DFT results

At the DFT (r2SCAN) level, CuAl2-type dichromium boride shows a volume of 9.2 Å³ per atom. When it is measured, the volume is 9.67 Å³/atom (diffraction).
According to DFT (r2SCAN), H5PdRh2 (P3m1) has a density of 8.86 g/cm³, an energy above competing phases of 12 meV/atom, a cohesive energy of 3.36 eV/atom and a states at Fermi level of 0.24 per eV per atom.
According to hybrid DFT (HSE06), LiMgO4Ta (Cmcm) has a theoretical least direct gap of 6.23 eV, a density of 5.63 g/cm³ and an energy above competing phases of 100 meV/atom.
At the DD-r2SCANH with spin-orbit coupling level, cubic K2O3Sn2 shows a theoretical band gap of 2.28 eV.
At the a test of r2SCAN+U's magnetic order (no splitting calculated) level, FMnO3Ta (C2/m) shows a mean altermagnetic splitting in HSE06 of 0.000 eV.
At the hybrid DFT (HSE06) level, HgLiMoO4 (P-1) shows a theoretical band gap of 3.69 eV.
According to DFT (r2SCAN), barium thorate (R-3c) has a density of 7.54 g/cm³, an energy above competing phases of 18 meV/atom and a cohesive energy of 6.90 eV/atom. As measured, BaThO3 (cubic perovskite, Pm-3m) has a density of 7.63 g/cm³ (theoretical density).
According to DFT (r2SCAN), Zr2Al (Cmmm) has a volume of 20.4 Å³ per atom.
According to DFT (r2SCAN), Ac2InPt2 (P4/mbm) has a formation energy of -1.10 eV per atom.
According to hybrid DFT (HSE06), La3LuO14Ta2Zn3 (P321) has a magnetic moment of 0.00 μB per atom.
At the DFT (r2SCAN) level, Ag5K4O10 (P2/m) (remark: the magnetic order is undecided) shows a magnetic moment of 0.05 μB per atom.
According to r2SCAN+U+rVV10, Cl12Mn7 (P-3m1) has a density of 3.12 g/cm³ and an energy above competing phases of 47 meV/atom.